O5 Sb1 V1 in P2₁/c was studied in r2SCAN+U+rVV10, where its volume equals 10.8 Å³ per atom.
hafnium titanate (HfTiO₄) in P2₁/c was studied in DFT-r2SCAN, where its net magnetic moment equals 0.00 μB per atom.
Within r2SCAN+rVV10, CaPb2WO6 in P21/c is found to have a net magnetic moment of 0.00 μB per atom.
Within r2SCAN+rVV10, Bi9 Pb8 Te9 in C2/m is found to have a net magnetic moment of 0.00 μB per atom.
Al6 Co1 Fe5 in P2/m was studied in DFT-r2SCAN, where its formation energy equals -0.24 eV per atom.
The (001) surface of As1 Be1 K1 in P4/nmm was studied in r2SCAN+rVV10, where its semilocal ionisation energy equals 1.55 eV and its semilocal electron affinity equals 0.20 eV.
indium orthophosphate (InPO₄) in Pnma was studied in DFT-r2SCAN, where its volume equals 12.4 Å³ per atom. As measured, InPO4 (Cmcm) has a volume of 11.75 Å³/atom (diffraction).
The (001) surface of GaTaTe in P4/nmm was studied in DFT-r2SCAN, where its surface energy equals 0.07 J/m².